Calculated properties

DFT (r2SCAN) gives Zn₃Cd₃S₅Se in Pmm2 (remark: doubtful: it includes the strain energy of another functional's geometry) a formation energy of -0.66 eV/atom.
DFT (r2SCAN) gives silicon dioxide in P3₁21 ((0001) biaxial strain, ε = +1.2%) a strain energy of 1.009 meV atom⁻¹ and an avg. in-plane stress (+ = tension) of 1.053 GPa.
DFT (PBEsol) gives SnHf₂GeO₈ in Immm (pressure: 5 GPa) a lowest ω_opt(Γ) (< 0 if imaginary) of 25.95 cm⁻¹.
r²SCAN+rVV10 gives WReS2Se2 in P-6m2 (at 6 GPa) a magnetization M of 0.13 μB/atom.
r²SCAN+D3(BJ) predicts that nevskite (bismuth monoselenide) ((0001) biaxial strain, ε = -1%) has an a of 4.172 Å, a c-axis length of 23.69 Å, a density of 8.034 g/cm3, a mean distance to the closest neighbouring atom of 2.915 Å, a smallest first-neighbour distance of selenium of 2.851 Å and a longest Se–neighbour distance in the first coordination sphere of 3.086 Å. Measurements on unstrained BiSe (P-3m1) find a = 5.99 Å (298 K) and a density of 7.98 g/cm³.
DFT (PBEsol) gives ScGeSe₂I in I4̄m2 ((001) biaxial strain, ε = -0.8%) a strain energy of 0.775 meV atom⁻¹ and an avg. in-plane stress (+ = tension) of -0.537 GPa.
DFT (PBEsol) gives pyrite-type platinum dibismuthide in Pa3̄ a formation energy of -0.24 eV/atom.
DFT-LDA predicts that Cu₂NiCo in P4mm ((001) biaxial strain, ε = -3.6%) has a magnetization M of 0.44 μB/atom.
revTPSS predicts that WMoN2 in P3m1 has a computed VBM–CBM gap of 0.00 eV.
PET-OMAD-S (machine-learned potential) predicts that dicopper tin trisulfide in Cm (ordered Cm structure) has a Hill shear modulus of 16.75 GPa, a Hill-averaged Young's modulus of 46.58 GPa, a frequency of the highest optical mode at Γ in the computed cell of 322.3 cm⁻¹, an energy relative to the Cc ordering of 57.40 meV atom⁻¹, a Poisson's ratio from the Hill-averaged bulk and shear moduli of 0.391 and a polycrystalline longitudinal sound velocity of 4.389 km/s. In experiments on Cu2SnS3 (phase not stated), the longitudinal speed of sound is 4.95 km/s (298 K, ultrasonic).
SevenNet-l3i5+D3(BJ) (machine-learned potential) gives tausonite (STO) (+0.8% axial strain in the [111] direction) a mean atomic volume of 12.1 A^3/atom. Experiment gives unstrained SrTiO3 (Pm-3m) a volume of 11.85 Å³/atom (diffraction).
PBE0 gives PbSc₂S₄ in Pnma ((001) biaxial strain, ε = -1.2%) a computed VBM–CBM gap of 3.16 eV.
PBE0@PBE predicts that Zr₃HfO₈ in Immm has a computed VBM–CBM gap of 6.33 eV.
DFT (r2SCAN) predicts that PtHgIn in P3m1 (-2.4% biaxial strain in the (0001) plane) has an a of 4.460 Å, a c-axis length of 11.40 Å, a density of 12.95 g/cm3, a mean distance to the closest neighbouring atom of 2.746 Å, a smallest first-neighbour distance of mercury of 2.747 Å and a longest Hg–neighbour distance in the first coordination sphere of 3.297 Å.
optB88-vdW gives phosphorus in Cmce a mean density of states in a window of roughly ±0.2 eV centred on E_F of 0.019 states/eV per atom.
MACE-MPA-0+D3(BJ) (machine-learned potential) predicts that AgLiCl2 in R-3m (-1% uniaxial strain along [0001]) has a strain energy of 0.237 meV atom⁻¹ and a stress along the uniaxial loading direction (positive for tension) of -0.400 GPa.
PBE+D3(BJ) gives Mo2V2S7Se in Pm (-1% uniaxial strain along [001]) a magnetization M of 0.12 μB/atom.
PBE0@PBE predicts that a 2D sheet of GaInO₂ has a computed VBM–CBM gap of 2.26 eV.
RPBE predicts that a 2D sheet of Ge₂TeSe (+2% uniaxial strain along the shortest lattice vector, other dimensions fixed) (remark: doubtful: the k-points may have missed a band edge, or a crossing of bands) has an electron band mass of 0.26 m₀.
PET-OMat-S (machine-learned potential) predicts that WVTi in Imma has a lowest ω_opt(Γ) (< 0 if imaginary) of 114.2 cm⁻¹.
DFT-LDA predicts that AlMo in Cmmm (+3% axial strain in the [100] direction) has a computed VBM–CBM gap of 0.00 eV.
RPBE predicts that a 2D sheet of chromium silicon telluride has a largest single-site spin moment (m_max) of 2.894 Bohr magnetons.
MACE-MPA-0 (machine-learned potential) predicts that GaCuAsCl in Cc (+1.5% axial strain in the [010] direction) has a mean atomic volume of 24.2 A^3/atom.
DFT (r2SCAN) gives WC-type vanadium monocarbide ((0001) biaxial strain, ε = -1%) a mean atomic volume of 9.1 A^3/atom. When unstrained VC (Fm-3m) is measured, the volume is 9.14 Å³/atom (diffraction).